First-principles data

HfZrO4 [I41/a] by PBEsol (remark: without LO-TO splitting) => highest optical phonon frequency at Γ 694 cm⁻¹
B2 ScRu [Pm-3m] by PBE => ρ_calc 7.309 g/cm^3, mean NN distance 2.783 Å, lattice parameter a 3.213 Å, mean distance d_avg of the 8 nearest atoms from the Ru site 2.783 Å; vs experimental value: density = 7.4 g/cm³ (B2), a = 3.203 Å (experimental lattice constant quoted from earlier work)
SnGeSi8C10 [Pm, no. 6] by GLLB-SC => conduction-band effective mass 0.34 m₀
Si2GeN4 [P2_1/m, no. 11], applied [100]–[010] shear of +2.4% by WC => harmonic mean of the directional hole effective masses 1.071 m₀
pyrite-type iron diselenide by PET-OMat-S (machine-learned potential) (remark: doubtful: it includes the strain energy of another functional's geometry) => ΔE relative to Pnnm 26.89 meV atom⁻¹
ordered CsCl0.2Br0.8 [I4/m, no. 87] by PBEsol => lattice parameter a 11.27 Å, unit cell dimension c 7.138 Å, ρ_calc 3.735 g/cm^3, mean NN distance 3.516 Å, distance from cesium to the closest atom in its first coordination shell 3.475 Å, distance from cesium to the furthest atom in its first coordination sphere 3.624 Å
NiPdCoMn [Pmm2, no. 25], +2% biaxial strain parallel to (010), zero out-of-plane strain by PBE => magnetic moment 1.64 μ_B/atom
Cu [Fm-3m] by WC (remark: doubtful) => incompressibility 175 GPa; vs experimental value: bulk modulus = 140 GPa (cold-drawn)
ScIn2YN4 [P3m1] by LDA => theoretical smallest valence-to-conduction band gap at the same k-point 0.845 eV
ordered InP0.25As0.75 [Amm2, no. 38] by PBEsol => elastic Debye temperature θD 246.8 K
LiMg2O4 [Imma] by r2SCAN => theoretical energy gap 0.00 eV
PtVTe4 [P2/m, no. 10], under biaxial strain of +2% in the (001) plane by PBE+D3(BJ) => V/N 25.0 Å^3/atom
MnBi2S4, sheet by r2SCAN => ionization potential 5.92 eV
TlSbPBr [R3m, no. 160], +1.6% biaxial strain parallel to (0001), zero out-of-plane strain by PBEsol => mean NN distance 2.895 Å, distance from thallium to the closest atom in its first coordination shell 3.106 Å, distance from thallium to the furthest atom in its first coordination sphere 3.220 Å
Co3ZrB2 [P6/mmm, no. 191], uniaxially strained by +2% along [11-20] by r2SCAN => minimum optical phonon frequency ω_min at the Γ point (imaginary modes negative) 154.0 cm⁻¹
B1 gallium mononitride by MS2 => ΔE relative to the WZ phase 457.4 meV atom⁻¹